Simulation summary

Compound & Space group & System & experiment & Functional & Remark & Result \\
\hline
w-boron nitride & - & +1.6% biaxial strain parallel to (11$\bar{2}$0) & BN (F-43m): Poisson's ratio 0.12 (single crystal, dense-aggregate value from single-crystal elastic constants); unstrained BN (w-BN (wurtzite), P63mc): Debye temperature 1460 K; unstrained BN (wurtzite, P63mc): longitudinal speed of sound 16000 m/s (orientational average, inelastic X-ray scattering), transverse speed of sound 11450 m/s (orientational average, inelastic X-ray scattering) & PBEsol & - & Hill-averaged Poisson ratio 0.106; polycrystalline longitudinal elastic wave velocity v$_l$ 15.69 km/s; transverse elastic wave velocity in the polycrystal 10.42 km/s; Debye temperature Θ$_D$ from the average sound velocity 1861 K \\
CaPd2P2 & I4/mmm & - & - & PBEsol & - & electronic DOS in a window of about ±0.2 eV centered on the Fermi energy 0.361 states/eV per atom; polycrystalline shear modulus in the Voigt-Reuss-Hill approximation 52.55 GPa; Hill Young's modulus E$_H$ 138.6 GPa; stiffness matrix element C11 198.9 GPa; stiffness matrix element C12 64.27 GPa; stiffness matrix element C13 104.2 GPa \\
Mg8Si3Ge & Pm-3m & - & - & PET-OMAD-S (machine-learned potential) & - & incompressibility 51 GPa \\
α-lithia & - & - & volume 8.26 Å³/atom (diffraction) & PET-MAD-S 1.6+D3(BJ) (machine-learned potential) & - & volume 8 Å3/atom \\
trigonal Nb$_4$Al$_2$CN & P$\bar{3}$m1 & - & - & LDA & - & heat of formation -0.8 eV per atom \\
trigonal ordered Sc$_{0.5}$Al$_{0.5}$N & P3m1 & -4.5% biaxial strain parallel to (0001) & - & LAK & - & directionally averaged hole effective mass (harmonic mean) 1.464 m_0; E$_{strain}$ 51.68 meV atom⁻¹; mean in-plane stress (negative in compression) -14.99 GPa \\
β′-CuZn & - & - & shear modulus 36.9 GPa (298 K, Hill average of single-crystal elastic constants, ultrasonic), C11 129 GPa (298 K, adiabatic), C12 109.6 GPa (0 K, ultrasonic pulse-echo down to 4.2 K); CuZn (bcc): Young's modulus 98.067 GPa (polycrystal) & LDA & - & electronic DOS in a window of about ±0.2 eV centered on the Fermi energy 0.237 states/eV per atom; ⟨v$_F$⟩ 13.12 10⁵ m/s; polycrystalline shear modulus in the Voigt-Reuss-Hill approximation 38.76 GPa; Hill Young's modulus E$_H$ 107.2 GPa; stiffness matrix element C11 159.2 GPa; stiffness matrix element C12 148.2 GPa \\
Zr2Ag & I4/mmm & +0.75% biaxial strain in the (001) plane & - & PBEsol & without LO-TO splitting & top zone-centre optical mode 203 cm⁻¹ \\
trigonal ordered In$_{0.5}$Al$_{0.5}$N & P3m1 & - & - & PET-MAD-S 1.6 (machine-learned potential) & - & heat of formation -0.8 eV per atom \\
beta-lithium aluminide & Fd$\bar{3}$m & uniaxial strain ∥ [110]: -1% & - & PBE+D3(BJ) & - & volume 15 Å3/atom \\
rock-salt calcium monoselenide & - & -3% biaxial strain parallel to (001) & unstrained CaSe (Fm-3m): band gap 3.85 eV & PBEsol & - & theoretical energy band gap 1.7 eV \\
trigonal AlBP$_2$ & P3m1 & - & - & PET-OMat-S (machine-learned potential) & - & volume 16 Å3/atom \\